{"compound": "ReW3", "space_group": "No. 123", "method": "rSCAN", "mean atomic volume [Å³/atom]": 15.5}
{"compound": "Ge3Si", "space_group": "No. 164", "system": "(11-20) plane strained biaxially by +1%", "method": "PET-OMAD-S (machine-learned potential)", "mean atomic volume [Å³/atom]": 22.3}
{"compound": "NbTaP2", "space_group": "No. 25", "method": "DFT-PBEsol", "mean atomic volume [Å³/atom]": 15.6}
{"compound": "KAlF4", "space_group": "I-4m2", "method": "DFT-PBEsol", "mean atomic volume [Å³/atom]": 15.4, "measured": "KAlF4 (P4/mbm): volume 13.06 Å³/atom (diffraction)"}
{"compound": "Co7Zr4Ge6", "space_group": "No. 229", "system": "+1% strain applied along the [001] axis", "method": "MACE-MPA-0 (machine-learned potential)", "mean atomic volume [Å³/atom]": 14.7}
{"compound": "lithium iodide", "space_group": "No. 186", "method": "PET-MAD-S 1.6 (machine-learned potential)", "mean atomic volume [Å³/atom]": 32.6, "measured": "LiI (Fm-3m): volume 27.00 Å³/atom (diffraction)"}
{"compound": "Si2CN4", "space_group": "No. 41", "system": "(001) plane strained biaxially by -2.4%", "method": "PET-MAD-S 1.6 (machine-learned potential)", "mean atomic volume [Å³/atom]": 12.6}
{"compound": "BaFe2S4", "space_group": "P6322", "method": "PET-OMat-S (machine-learned potential)", "mean atomic volume [Å³/atom]": 24.4}